When FePt (P4/mmm) is measured, the volume is 13.70 Å³/atom (diffraction). When fct FePt is calculated with WC, the volume is 14 Å³/atom.